Calculated properties

orthorhombic ZrTiN2Cl2 (Pmm2) by WC (remark: doubtful) → CBM effective mass 0.46 m0
rutile GeO2 (P42/mnm), at 2.5 GPa by GGA-PBEsol (remark: without LO-TO splitting) → highest phonon wavenumber at q = 0 (without LO–TO splitting) 831 1/cm [observed: GeO2 (rutile, P42/mnm) at ambient pressure: highest zone-centre phonon = 870 cm⁻¹ (single crystal, B2g, Raman)]
trigonal Au3Pd4Sn2 (P-3m1) by PET-OMat-S (machine-learned potential) → formation energy 0.0 eV/atom
monoclinic In2Ag3Bi2 (C2/m) by LDA → formation energy 0.1 eV/atom
orthorhombic CoCu (Cmmm), under 5 GPa pressure by GGA-PBEsol → net magnetization 0.8 μB per atom
monoclinic Hf2ZrGeO8 (Cm) by LDA (remark: doubtful) → reciprocal of the direction-averaged inverse hole effective mass 4.897 m0
Ge3Si (P-4m2), -1% biaxial strain in the (100) plane by GGA-PBEsol → min. optical phonon freq. at Γ (imag. as negative) 77.03 1/cm
CdAl2GeO6 (R3) by PET-MAD-S 1.6+D3(BJ) (machine-learned potential) → atomic volume 10 Å^3/atom
tetragonal BaPbHf2O6 (P4/mmm), under 5 GPa pressure by GGA-PBEsol (remark: doubtful) → CBM effective mass 0.82 m0
Cd4S3Se (P3m1), at 4 GPa by WC+SOC → calculated direct gap Eg,dir 0.603 eV
monoclinic ordered CdS0.375Se0.625 (P2/m) by GGA-PBEsol → average nearest-neighbor distance at the 6-coordinate Cd site 2.769 Å
Sc2YAlP4 (Pmmm), at 5 GPa by MACE-MPA-0 (machine-learned potential) → atomic volume 18 Å^3/atom
hexagonal MgMn2NiB2 (P6_422) by GGA-PBE → largest on-site spin moment 2.260 μB
Ag4CuNiSn2 (Pm) by MACE-MPA-0 (machine-learned potential) → formation energy 0.0 eV/atom
orthorhombic ordered MoS0.5Se1.5 (Pmn2_1), (001) in-plane biaxial strain of -2.4% by optB88-vdW → reciprocal of the direction-averaged inverse hole effective mass 1.060 m0
monoclinic PdNi3Si4 (Pm), (001) in-plane biaxial strain of +3% by PET-OMat-S (machine-learned potential) → E_strained − E_unstrained 15.03 meV atom⁻¹, average in-plane stress (σxx + σyy)/2 (tensile > 0) 5.915 GPa
hexagonal Li2WNi3O8 (P6_3mc) by PBE+U → lattice parameter a 5.875 Å, c-axis lattice parameter 9.616 Å
Se (P3121) by LDA → Voigt–Reuss–Hill shear modulus 25.77 GPa, E_VRH 63.61 GPa, elastic tensor component C11 53.66 GPa, elastic tensor component C12 15.57 GPa, elastic tensor component C13 37.64 GPa [observed: Se (amorphous): shear modulus = 3.76 GPa (ultrasonic sound velocity), Young's modulus = 10 GPa]
monoclinic MnFe3B4 (Pm), (001) in-plane biaxial strain of -2% by LDA → net magnetization 0.7 μB per atom
orthorhombic HfNbTi2O8 (Cmm2), under 10 GPa pressure by GGA-PBEsol → largest on-site spin moment 0.195 μB
W3Al (Pm-3n) by r²SCAN → electronic DOS in a window of about ±0.2 eV centered on the Fermi energy 0.389 states/eV per atom
zinc-blende InSb (F-43m), +1.5% biaxial strain in the (001) plane by GGA-PBEsol (remark: without LO-TO splitting) → highest phonon wavenumber at q = 0 (without LO–TO splitting) 173 1/cm [observed: unstrained InSb (zincblende, F-43m): highest zone-centre phonon = 179.6 cm⁻¹ (300 K, polarized micro-Raman)]
cubic NiHgF3 (Pm-3m) by AM05+U → net magnetization 0.4 μB per atom
rhombohedral LiIn (R-3m) by LAK (remark: doubtful: it includes the strain energy of another functional's geometry) → relative energy vs. the Fd-3m polymorph 133.0 meV atom⁻¹
lead(II) oxide (PbO), two-dimensional crystal, isotropic in-plane strain of +1% by HSE → E_vac − E_CBM 1.8 eV
CuPt-type In0.5Ga0.5P, (0001) plane strained biaxially by +3%, remaining dimensions unchanged by WC → calculated direct gap Eg,dir 0.401 eV [observed: unstrained In0.5Ga0.5P (CuPt-ordered, R3m): band gap = 1.85 eV (298 K, ordered alloy, smallest gap observed)]
hexagonal MoW6Co (P-6m2) by GGA-PBEsol → atomic volume 15 Å^3/atom
zinc-blende aluminum antimonide by r²SCAN → Voigt-Reuss-Hill Poisson ratio ν_VRH 0.258, calculated Vickers hardness (empirical relation) 4.883 GPa, longitudinal wave velocity of the polycrystalline aggregate 4.869 km/s, speed of sound (shear waves, polycrystal) 2.782 km/s, Debye temperature (elastic) 297.7 K [observed: Poisson's ratio = 0.268 (isotropic average of measured elastic constants), Knoop hardness = 4 GPa, longitudinal speed of sound = 4.91 km/s, transverse speed of sound = 2.84 km/s, Debye temperature = 292 K (zincblende, 300 K)]
rhombohedral V2Mo2O11 (R-3m) by LDA+U → calculated direct gap Eg,dir 0.811 eV
rhombohedral Nb5CN4 (R-3m), under 6 GPa pressure by r²SCAN → lattice parameter a 3.117 Å, c-axis lattice parameter 38.03 Å, ρ_calc 8.290 g cm⁻³, average nearest-neighbor distance 2.184 Å, shortest C nearest-neighbour distance 2.166 Å, first-shell C bond distance (max.) 2.166 Å
tetragonal aluminium phosphate (AlPO4) (I-4), uniaxial strain ε = +2.4% along [110] by GGA-PBEsol → atomic volume 16 Å^3/atom [observed: unstrained AlPO4 (P3121): volume = 12.89 Å³/atom (diffraction)]
ZnSnO3 (R32), +2.4% biaxial strain in the (0001) plane by GGA-PBE → out-of-plane strain ε⊥ for the (0001) orientation -1.876 %